How well do first-principles methods describe KCdCO3F (P-6c2)?

### Lattice constant a
| source | value | notes |
|---|---|---|
| r2SCAN | 5.124 Å | calculated |
| measured | 5.135 Å | 293 K, diffraction |